Calculated properties

[r²SCAN+D4] InGaAlAs3, film with its surfaces parallel to the (11-20) planes, approximately 8 Å thick, indexed in the ordered unit cell, with Sb on the outermost As sites: VBM depth below vacuum = 5.19 eV
[rVV10] GeSb2Te4 in R3m, sheet, 2 layers: cleavage energy Ecl = 0.50 J/m^2
[GGA-PBE] MgLiN in Imm2, neutral F interstitial, under -2.4% of biaxial strain in the (110) plane, 24-atom cell: calculated maximum bandgap in the neighbourhood of the Fermi energy = 2.346 eV, calculated HOMO-LUMO gap = 0.000 eV; vs experiment: undoped MgLiN (alloy, Fm-3m): band gap 3.3 eV
[GGA-PBE] Pb3Hf3N8 in Imm2, oxygen substituting for nitrogen (site 4 of 4), 1/16 substitution: lattice constant a = 6.604 angstrom, b-axis lattice constant = 6.593 angstrom, length of lattice vector c = 9.592 angstrom, average distance from the impurity site to the 4 nearest atoms = 2.368 angstrom, relative change in mean atomic volume = 1.070 %
[GGA-PBEsol] Cd2Hg2Zn4P4BrCl3 in Fmm2: V/N = 24.6 A^3/atom
[DFT-LDA] YNi2Pt3 in Cmmm: density of states N(E) averaged over approximately EF ± 0.4 eV = 0.911 states/eV per atom, maximum site-projected spin moment = 0.000 Bohr magnetons, YNi5–YPt5 mixing energy (P6/mmm endmembers as reference) = -78.17 meV atom⁻¹
[MACE-MPA-0+D3(BJ) (machine-learned potential)] Ca4Ti2SiGeO12 in I4/mmm: V/N = 10.7 A^3/atom
[GGA-PBEsol] Mg3Sn, film with its surfaces parallel to the (0001) planes, ~10 Å thick: WF = 3.69 eV